C2H8N5O3P (P21/c): theory against experiment

Volume: calculated: r2SCAN+rVV10 9.1 Å³/atom | lab: 9.48 Å³/atom (120 K, diffraction)